Simulation summary

## MgPb2S3 (10-10) surface in P-3m1, no. 164, 13.8 Å thick film
GW (G₀W₀@PBEsol) results
theoretical energy gap: 1.79 eV

## V2WB6 in P6/mmm, (10-10) surface, 18.1 Å film
DFT-r2SCAN results
theoretical energy gap: 0.00 eV

## Hf2SnSe5Te in Cm, no. 8, 2D slab, 2 monolayers
HSE06+D3 results
theoretical energy gap: 0.35 eV

## Nb2Mo2CN3 (110) surface in P2/m, no. 10, 5.1 Å thick film
DFT-r2SCAN results
theoretical energy gap: 0.00 eV

## ZnP2 in Pna21, no. 33
PBEsol+D3(BJ) results
theoretical energy gap: 1.29 eV
measured: ZnP2 (P43212): band gap = 2.22 eV (roughly, an indirect gap, at 4.2 K, by optical absorption, on a single crystal)

## CaY4Pt5, (101) slab, around 10 Å thick, {510} surface in the parent cubic setting, substitutional Pd on the outermost Pt sites
N12 results
theoretical energy gap: 0.00 eV

## MnHgTe2 in R-3m
HSEsol results
theoretical energy gap: 0.00 eV

## MnRh2Ga in Fm-3m, no. 225
DFT-HSE06 results
theoretical energy gap: 0.00 eV